When Ni3Sn (Pm-3m) is measured, the volume is 13.03 Å³/atom (diffraction).
Q: What does OFR2 give for L12 Ni3Sn (Pm-3m)?
A: The cell volume per atom is 12 A^3/atom.

Q: What does r2SCAN+SOC give for MgTlInCl4 (Cm)?
A: The E_form is -1.5 eV per atom.

Q: What does HSEsol give for rhombohedral AlBAsSb (R3m) (at 8 GPa)?
A: The DOS within ~0.2 eV of EF is 0.225 states/eV per atom and the mean Fermi velocity ⟨vF⟩ is 11.84 10⁵ m/s.

Task: estimate the r²SCAN result for Ti2Ru3P2 (R3m).
Answer: E_form -0.8 eV per atom

Q: What does rVV10 give for V2AlC MAX phase (P63/mmc)?
A: The cell volume per atom is 12 A^3/atom.

Q: What does r2SCAN+D3(BJ)+SOC give for TaNb2Hg6In3 (Cmmm)?
A: The E_form is 0.2 eV per atom.

Task: estimate the GGA-PBEsol result for monoclinic LaAlPAs (Cm).
Answer: softest optical mode frequency at q = 0 (negative if unstable) 66.17 cm^-1

Q: What does r²SCAN give for monoclinic Cu2CdPbS2Se2 (C2)?
A: The unit cell dimension a is 12.76 Å, the length of lattice vector b is 5.760 Å, the unit cell dimension c is 5.779 Å, the mass per unit volume is 5.860 g cm⁻³, the nearest-neighbor distance averaged over all atoms is 2.397 Å and the angle between the a and c axes of the conventional cell is 116.8 deg.

Task: estimate the GGA-PBEsol result for tetragonal Y2PtAu (P4/mmm).
Answer: elastic stiffness c44 38.20 GPa, intraband plasma frequency ωp (isotropic average) 6.123 eV, Drude plasma frequency for light polarized in the basal plane 6.216 eV, ωp ∥ c 5.931 eV, ρ0λ averaged over transport directions 8.934 10⁻¹⁶ Ω m² and ab-plane ρ × λ 8.632 10⁻¹⁶ Ω m²

Q: What does r²SCAN give for Ca2Ga2O5 (Fmmm)?
A: The cell volume per atom is 12 A^3/atom.

Task: estimate the GGA-PBEsol result for ScZrNi2 (Fm-3m).
Answer: DOS within ~0.2 eV of EF 0.875 states/eV per atom, mean Fermi velocity ⟨vF⟩ 3.827 10⁵ m/s, polycrystalline shear modulus in the Voigt-Reuss-Hill approximation 44.33 GPa, Young's modulus E in the Hill approximation 120.0 GPa, elastic stiffness c11 190.5 GPa and elastic stiffness c12 108.7 GPa

Q: What does LDA give for rhombohedral AuAgCl6 (R-3) (biaxial ε∥ = -0.5%, (0001) plane)?
A: The total energy per atom referenced to zero strain is 0.163 meV/atom and the average in-plane stress (tensile positive) is -0.260 GPa.